Computed values

scandium orthotantalate in P-4m2, at the lattice parameters of YTaO4 | PBE0 | calculated band gap: 4.83 eV
TiNb3C3Si in P3m1 | LDA | calculated band gap: 0.00 eV
Si3C2Ge in P3m1, at 8 GPa | r²SCAN | calculated band gap: 0.00 eV
ferrous sulfide in P63/mmc | WC | calculated band gap: 0.00 eV; vs lab value: FeS (hexagonal troilite, P-62c): band gap 0.04 eV
W2SeTe3, sheet, uniaxial ΔL/L0 = +3% along the in-plane direction orthogonal to a shortest lattice vector | GGA-PBEsol | calculated band gap: 1.03 eV
Ge3SiO8 in C2/m, +1.5% uniaxial strain parallel to [100] | GGA-PBEsol | calculated band gap: 2.23 eV
AlGaInAs3 in P3m1, [0001], [11-20] shear strain component = +3.6% | GGA-PBE | calculated band gap: 0.00 eV
rutile (titania), [100], [001] shear strain component = +3% | GW (G0W0 from PBE) | calculated band gap: 3.03 eV; vs lab value: unstrained TiO2 (rutile, P42/mnm): band gap 3.03 eV (direct forbidden)